First-principles data

At the r²SCAN level, PtPdCd in C2/m shows a calculated band gap Eg of 0.0 eV.
At the r2SCAN+rVV10 level, Cd2ZnS3 in Cmc2_1 (remark: doubtful: it includes the strain energy of another functional's geometry) shows an enthalpy of formation of -0.9 eV atom⁻¹.
At the M05-2X level, Be3ZnSe4 in P-43m (+1.5% biaxial strain in the (110) plane, other dimensions held) shows a calculated smallest direct gap of 5.663 eV.
At the PBEsol level, monoclinic Ga2S3 in Cc (at 8 GPa) shows a lowest q = 0 optical phonon frequency ν_opt (minus sign if imaginary) of 64.44 cm^-1, a one-third of the trace of the high-frequency dielectric tensor of 7.301 and a zero-frequency electronic refractive index (directional average) of 2.702. Experimentally, Ga2S3 (γ, F-43m) at ambient pressure has an electronic permittivity of 5.8 (298 K, infrared reflectivity).
At the PBE0 level, Ba2MgTe2F2 in P-4m2 shows a bulk modulus B0 of 41 GPa.
According to HSE06+D3(BJ), CdSbSe3 in R-3 has an enthalpy of formation of -0.3 eV atom⁻¹.
According to HSE06, PbSi5C6 in P-4m2 has a calculated band gap Eg of 1.6 eV.
At the r2SCAN+D3(BJ)-ATM level, Hf2TiTe6 in P-3m1 (+2% biaxial strain in the (0001) plane) shows a DOS within ~0.2 eV of EF of 0.270 states/eV per atom, an energy relative to the unstrained structure of 6.799 meV atom⁻¹ and an average in-plane stress (σxx + σyy)/2 (tensile > 0) of 1.690 GPa.
According to MS-PBEl, YCuTeS in Cm has an enthalpy of formation of -1.1 eV atom⁻¹.
At the PBEsol level, Ga3AlAsP3 in Pmm2 shows a lowest q = 0 optical phonon frequency ν_opt (minus sign if imaginary) of 87.64 cm^-1, a mean phonon thermal conductivity κph at a temperature of 300 K of 38.29 W/(m·K) and an isotropic average of the lattice thermal conductivity tensor at room temperature in the absence of isotopic disorder of 39.31 W/(m·K).
According to HSE06, Gd2MnNi2 in Immm (remark: doubtful: it relaxed to a cell whose proportions differ from the given one's by over 8%) has a net spin moment of 2.1 μ_B/atom.
At the r²SCAN level, Al2SiSe in I-42d shows an electron effective mass m* of 0.36 m_e.
According to r²SCAN, K2PtSe2 in Immm (on the lattice of K2PtS2) has a mean NN distance of 2.767 Å and an average Se-site bond length (2 nearest neighbors) of 2.454 Å.
According to r²SCAN, MgRuGa in I4mm has a lowest q = 0 optical phonon frequency ν_opt (minus sign if imaginary) of 169.2 cm^-1.
According to LMBJ, BeZnTe2 in Pmc2_1 has a hole eff. mass (directional harmonic avg.) of 0.422 m_e.
At the PBEsol level, Be3Cd2Zn2Se7 in R3m shows a lowest q = 0 optical phonon frequency ν_opt (minus sign if imaginary) of 26.35 cm^-1.
At the LDA level, Cd2ThS4 in Cmmm (remark: doubtful: it includes the strain energy of another functional's geometry) shows an enthalpy of formation of -1.1 eV atom⁻¹.
At the PET-OMAD-S (machine-learned potential) level, AgPSnS4 in Imma shows a polycrystalline shear modulus in the Voigt-Reuss-Hill approximation of 20.90 GPa, an E_VRH of 56.99 GPa, a Voigt-Reuss-Hill Poisson ratio ν_VRH of 0.363, a speed of sound (longitudinal, polycrystalline) of 4.661 km s⁻¹, an isotropic aggregate VS of 2.162 km s⁻¹ and a θD from elastic constants of 265.0 K.
According to r²SCAN, In2Al3P2Sb3 in R3m (at 2 GPa) (remark: without LO-TO splitting) has a highest optical phonon frequency at Γ of 444 cm^-1.
According to CAM-B3LYP, NaO in P-6m2 has a volume of 12 A^3/atom. In experiments on NaO (P-62m), the volume is 12.48 Å³/atom (diffraction).
According to PBEsol, Ga2Al3As5 in R3m has a volume of 23 A^3/atom.
At the TASK level, LiYS2 in P-3m1 shows an electron effective mass m* of 0.62 m_e.
At the PBEsol level, RuCuBi2O6 in R3 (remark: not the ground state) shows a DOS within ~0.2 eV of EF of 0.604 states/eV per atom, a near-EF spin polarization of -14.42 %, a polycrystalline shear modulus in the Voigt-Reuss-Hill approximation of 26.08 GPa, an E_VRH of 69.83 GPa, a C11 of 191.6 GPa and a C12 of 148.2 GPa.
At the PBEsol level, NaLiIn2Se4 in I-4 shows a θD from elastic constants of 162.7 K.